IrV₃O₉ (C2/c), Co on the Ir site
functional: r²SCAN with HSE06 band edges
no. of unpaired electrons for defect charge 0: 0.00
no. of unpaired electrons for defect charge -1: 3

TlCdBr₃ (Pnma), (101) facet, terminated by Br over Tl
functional: r²SCAN+rVV10
shift of the outer Br atoms toward the vacuum, relative to the slab midplane: -0.05 Å

BaP₁₀ (Cmc2₁), S on the P site, site 4a: 0 0.19 0.58
functional: r²SCAN with HSE06 band edges
remark: further charges may be stable
luminescence band width at 300 K for capture of a hole by the defect with charge -1: 0.33 eV

defect chalcopyrite zinc thiogallate, (110) facet, terminated by half a plane of GaS₂ over ZnGaS₂, from the bulk band edges
functional: r2SCAN meta-GGA
IP: 7.19 eV

scheelite-type barium molybdate (I4₁/a), Cl on the O site
functional: r²SCAN with HSE06 band edges
E_ZPL (hole capture, initial charge 0): 3.64 eV
E_rel (h⁺ capture at q = 0): 0.89 eV
average phonon energy for hole capture in charge state 0: 75 meV
HR factor S, lower limit (h⁺ capture, charge state 0): 11.9
classical activation energy for non-radiative capture of a hole by the defect with charge 0: 2.11 eV
peak emission energy Eem for hole capture at charge 0 (if radiative): 2.74 eV

MgBe₂S₃ (Cc), Ni on the Mg site
functional: r²SCAN with HSE06 band edges
E_ZPL (hole capture, initial charge -1): 2.74 eV
E_rel (h⁺ capture at q = -1): 0.31 eV
average phonon energy for hole capture in charge state -1: 56 meV
HR factor S, lower limit (h⁺ capture, charge state -1): 5.5
classical activation energy for non-radiative capture of a hole by the defect with charge -1: 4.79 eV
peak emission energy Eem for hole capture at charge -1 (if radiative): 2.44 eV

θ-aluminum oxide, diffusion of Al-site Hf via Al vacancies, q = -2
functional: r2SCAN meta-GGA
energy barrier for migration along [0 1 0]: 2.57 eV
highest transition state energy for dopant hopping: 1.91 eV
upper limit of the migration energy within the (1 0 0) plane: 2.95 eV
migration barrier ΔEm in all three dimensions (upper limit): 3.49 eV

Ba₂P₂TeO₉ (P-1), Sb on the Te site
functional: r²SCAN with HSE06 band edges
transition level ε(0/-) measured from the VBM: 2.02 eV
transition level ε(0/-) measured down from the CBM: 3.14 eV

Hf₃Si (Pm-3m), (110) facet, terminated by half a plane of Hf over HfSi
functional: r2SCAN meta-GGA
shift of the outer Hf atoms toward the vacuum, relative to the slab midplane: -0.37 Å

SnB₂O₃F₂ (P31m), (10-10) facet, terminated by half a plane of SnO over BF
functional: r2SCAN meta-GGA
surface energy: 0.46 J/m^2

distrontium iridium tetroxide (I4/mmm)
functional: r2SCAN meta-GGA
iridium site moment: 0.42 Bohr magnetons
expt.: Sr2IrO4 (tetragonal layered perovskite, I41/acd): ordered moment = 0.208 μB (single crystal, for Ir, 4 K, single-crystal neutron diffraction)

Ba₂CaRuO₆ (Fm-3m), (100) facet, terminated by CaRuO₄ over O
functional: r2SCAN meta-GGA
work function: 4.54 eV

BaAl₂Ge₂O₈ feldspar, Ga on the Ge site, 8f site at (0.14, 0.07, 0.89), most favorable growth conditions for the defect
functional: r²SCAN with HSE06 band edges
formation energy with the Fermi level at midgap: 1.01 eV

zinc-blende GeSi, W interstitial, in the growth environment that most promotes this defect
functional: r²SCAN with HSE06 band edges
formation energy with the Fermi level at midgap: 4.84 eV

bixbyite scandia, Ar diffusing interstitially, q = 0
functional: HSE06 hybrid DFT
E_mig for 3D diffusion: 2.58 eV

Sr₂Ca₃Ag₂ (C2/m), (100) facet, terminated by Ca over SrAg
functional: r2SCAN meta-GGA
work function: 2.79 eV